Simulation summary

corundum-type thulium sesquisulfide | r2SCAN | D_calc: 5.97 g/cc | signed distance to the hull of all other phases (positive above): 13 meV atom⁻¹; vs experimental value: Tm2S3 (novel type): density 6.06 g/cm³ (after shock compression)
orthorhombic YMn2CmO3Se2 [C222, no. 21] | r2SCAN | largest local moment: 6.33 Bohr magnetons | magnetization: 0.00 T | energy of the lowest non-ferromagnetic order relative to the ferromagnetic state: -156 meV per magnetic atom
orthorhombic AuZn2In [Pmmn, no. 59] | r2SCAN+rVV10 | volume per atom: 17.7 Å3/atom
La4CuTi2O11 [P4/mmm] | HSE06 | calculated min. direct gap: 2.92 eV | D_calc: 5.70 g/cc | signed distance to the hull of all other phases (positive above): 159 meV atom⁻¹
monoclinic ZnPdV2O6 [Cm, no. 8] | r2SCAN+U (remark: the magnetic order is undecided) | net magnetization: 0.03 μ_B/atom
cubic CaSn3 [Pm-3m, no. 221] | PBEsol | volume per atom: 25.8 Å3/atom; vs experimental value: volume 26.49 Å³/atom (diffraction)
rhombohedral GdIn3O6 [R3, no. 146] | r2SCAN | D_calc: 7.43 g/cc | signed distance to the hull of all other phases (positive above): 48 meV atom⁻¹ | cohesive energy: 5.10 eV/atom
Cu2RuO5 [P21] | r2SCAN | net magnetization: 0.04 μ_B/atom
(11-20) hexagonal ScBrCl surface [P63mc, no. 186] | r2SCAN+rVV10 | surface energy per unit area: 0.57 J m-2
rhombohedral Al2HfSe5 [R3m, no. 160] | r2SCAN+rVV10 | D_calc: 5.46 g/cc | signed distance to the hull of all other phases (positive above): 17 meV atom⁻¹ | cohesive energy: 4.65 eV/atom | D(EF): 0.04 per eV per atom
monoclinic Ag2TaXeF11 [C2/c, no. 15] | r2SCAN+rVV10 | largest local moment: 0.38 Bohr magnetons | magnetization: 0.00 T
(110) tetragonal RuRe2O6 surface [P42/mnm, no. 136] | r2SCAN | surface energy per unit area: 1.29 J m-2